First-principles data

* LaYAl2O6 (I-42m): DFT (LDA) hole conductivity effective mass (directional harmonic mean) 1.080 mₑ
* ordered CdSn0.5Si0.5N2 (Pc): MACE-MPA-0 (machine-learned potential) G_Hill 54.01 GPa, isotropic Young's modulus in the Voigt–Reuss–Hill (VRH) scheme 142.7 GPa, Hill-averaged Poisson ratio 0.321, longitudinal wave speed c_L in a polycrystal 5.704 km s⁻¹, transverse elastic wave velocity in the polycrystal 2.930 km s⁻¹, Debye temperature from elastic constants 404.3 K
* Sc5InN6 (Cmmm), biaxial ε_∥ = +0.75%, (100) plane: PET-OMAD-S (machine-learned potential) elastic strain energy 1.621 meV/atom, ⟨σ_∥⟩ (tension positive) 3.013 GPa
* HfOSe (F-43m): DFT-PBEsol (remark: without LO-TO splitting) top zone-centre optical mode 254 cm⁻¹
* Na2ZnHfO4 (C2/m): DFT-PBEsol effective mass of electrons 0.36 mₑ
* wurtzite silicon carbide, initial structure: wurtzite: MEAM (force field) relative total energy (P3m1 phase taken as zero) 3.53 meV/atom
* titania(B), biaxial ε_∥ = -1.2%, (010) plane: MACE-MPA-0 (machine-learned potential) volume 12 Å3/atom [measured: unstrained TiO2 (P42/mnm): volume = 10.41 Å³/atom (diffraction)]
* double perovskite cesium silver antimony bromide (Fm-3m): PET-OMat-S (machine-learned potential) volume 37 Å3/atom
* NbNi9Ga2 (P4/mmm), -1% biaxial strain in the (001) plane: WC (remark: doubtful: the average over energy may be far from the value at the Fermi level itself, and can even change the other way) electronic density of states near the Fermi level (within about 0.4 eV) 0.533 states/eV per atom
* GeSSe (Pc): PBE+D3(BJ) (remark: doubtful: it includes the strain energy of another functional's geometry) configurational energy (I212121 ordering taken as zero) 2.919 meV/atom
* Ge11C (P3m1): DFT-PBE minimum optical phonon frequency ω_min at the Γ point (imaginary modes negative) 39.87 cm⁻¹
* RuPt (P-6m2), (11-20) in-plane biaxial strain of +3%, no out-of-plane cell relaxation: DFT-r2SCAN electronic density of states near the Fermi level (within about 0.2 eV) 1.503 states/eV per atom, average electron speed at the Fermi level 3.402 10⁵ m/s, elastic strain energy 50.73 meV/atom, ⟨σ_∥⟩ (tension positive) 17.30 GPa
* cubic potassium bismuthide (Fm-3m), -1% axial strain in the [110] direction: DFT-r2SCAN (remark: doubtful) calculated VBM–CBM gap 0.7 eV
* TaNbS5 (P1): DFT-r2SCAN calculated direct band gap 0.702 eV
* ordered Hg0.5Zn0.5Se (P3m1): DFT-r2SCAN cell parameter a 4.169 Å, lattice parameter c 27.70 Å, crystallographic density D_x 6.753 g/cm^3, mean nearest-neighbour (NN) spacing 2.522 Å, shortest Zn nearest-neighbour distance 2.436 Å, longest Zn bond length in the first coordination shell 2.522 Å
* inverse perovskite Ti3InC: DFT-PBEsol Hill-averaged Poisson ratio 0.240, longitudinal wave speed c_L in a polycrystal 6.943 km s⁻¹, transverse elastic wave velocity in the polycrystal 4.060 km s⁻¹, Debye temperature from elastic constants 545.7 K
* L12 LaSn3 (Pm-3m): DFT-PBEsol (remark: doubtful) average electron speed at the Fermi level 6.288 10⁵ m/s
* Ga4Al2P3As3 (Cm), +3% axial strain in the [010] direction: DFT-PBE cell parameter a 14.67 Å, unit cell dimension b 4.087 Å, lattice parameter c 9.410 Å, crystallographic density D_x 3.987 g/cm^3, mean nearest-neighbour (NN) spacing 2.418 Å, shortest Ga nearest-neighbour distance 2.392 Å
* BaCu2S2 (I4/mmm): AM05 bulk modulus B 75 GPa
* ScHfCo4 (F-43m): DFT-PBEsol volume 13 Å3/atom
* MgIn2GeO6 (P4/mmm): DFT-PBEsol crystallographic density D_x 6.481 g/cm^3, mean nearest-neighbour (NN) spacing 1.982 Å, cell parameter a 3.772 Å, lattice parameter c 7.609 Å, ⟨d⟩ from the In site to its 12 NNs 2.689 Å
* BiSb3Se2Te4 (Cm), (001) in-plane biaxial strain of +1.6%, no out-of-plane cell relaxation: RPBE calculated direct band gap 0.255 eV
* alpha′-gallium sesquisulfide (Cc): HSE06@PBE calculated direct band gap 2.744 eV [measured: band gap = 3.4 eV]
* ordered W0.5Mo0.5S1.75Se0.25 (Pm), -3% axial strain in the [010] direction: PET-OMAD-S+D3(BJ) (machine-learned potential) volume 16 Å3/atom